Computed values

GaNbMoO7 (P-1)
functional: r2SCAN+rVV10
mass per unit volume: 5.50 g/cm^3
decomposition energy ΔEd (compound minus competing phases): 34 meV/atom
E_coh: 5.95 eV atom⁻¹

BaTi2Bi2 (I4/mmm)
functional: PBEsol
shear modulus μ: 25 GPa
Young's modulus: 64 GPa

BiCuVO6 (P-1, no. 2)
functional: r2SCAN+rVV10
ΔHf: -1.55 eV atom⁻¹

Ir2AsP3 (P21)
functional: r2SCAN+rVV10
mass per unit volume: 9.72 g/cm^3
E_coh: 5.54 eV atom⁻¹

Cu2ZnAs2 (P21/c, no. 14)
functional: r2SCAN+rVV10
ΔHf: 0.03 eV atom⁻¹

Sc16RuGa6Al9 (I4/mmm, no. 139)
functional: r2SCAN
bulk modulus B: 87 GPa

Hg3Bi2P4 (Cm, no. 8)
functional: r2SCAN+rVV10
mass per unit volume: 8.47 g/cm^3
decomposition energy ΔEd (compound minus competing phases): 28 meV/atom
E_coh: 2.36 eV atom⁻¹
total density of states (TDOS) at EF: 0.16 per eV per atom

ZnSc2Se4 (Fd-3m)
functional: r2SCAN
mean atomic volume: 23.8 Å3/atom

Ta3CoB3 (Cmcm, no. 63), (131) surface
functional: r2SCAN
work function Φ: 4.36 eV

LaSc2Ge3 (Cm)
functional: r2SCAN
ΔHf: -0.83 eV atom⁻¹

KSbTe2 (C2/c, no. 15), (010) surface
functional: r2SCAN+rVV10
specific surface energy: 0.24 J/m^2

SrIn2RuO6 (P21)
functional: r2SCAN
remark: the magnetic order is undecided
total magnetic moment per atom: 0.20 μB per atom

Zr3TaMoTc3C4 (P4mm, no. 99)
functional: r2SCAN
bulk modulus B: 265 GPa

HfTi2Mn8Zn (Cm, no. 8), (201) surface
functional: r2SCAN
specific surface energy: 1.98 J/m^2

Ca2TiF6 (P-3m1)
functional: r2SCAN+U
remark: the magnetic order is undecided
total magnetic moment per atom: 0.00 μB per atom

TaRhCu (Cmcm, no. 63), (010) surface
functional: r2SCAN
specific surface energy: 2.37 J/m^2

YBiSnO6 (P321, no. 150)
functional: r2SCAN+rVV10
theoretical band-gap energy: 2.22 eV

MnSiO4 (I41md, no. 109)
functional: HSE06
ΔHf: -2.17 eV atom⁻¹

SrCoO2 (Fdd2)
functional: r2SCAN+U
ΔHf: -2.08 eV atom⁻¹

beta-V2O5 (P21/m)
functional: r2SCAN+U
mean atomic volume: 11.6 Å3/atom
measured: V2O5 (Pmmn): volume = 12.65 Å³/atom (diffraction)

FeIr2B (P63/mmc, no. 194)
functional: r2SCAN
bulk modulus B: 273 GPa

V2SF4 (P4/nmm, no. 129)
functional: r2SCAN+U
shear modulus μ: 16 GPa
Young's modulus: 41 GPa

CuSn3As5 (Cm)
functional: r2SCAN+rVV10
mass per unit volume: 5.75 g/cm^3
decomposition energy ΔEd (compound minus competing phases): 87 meV/atom
E_coh: 3.31 eV atom⁻¹
total density of states (TDOS) at EF: 0.19 per eV per atom

La2TiAu4O2 (I4/mmm)
functional: r2SCAN
mass per unit volume: 11.43 g/cm^3
decomposition energy ΔEd (compound minus competing phases): 96 meV/atom
E_coh: 5.23 eV atom⁻¹
total density of states (TDOS) at EF: 0.42 per eV per atom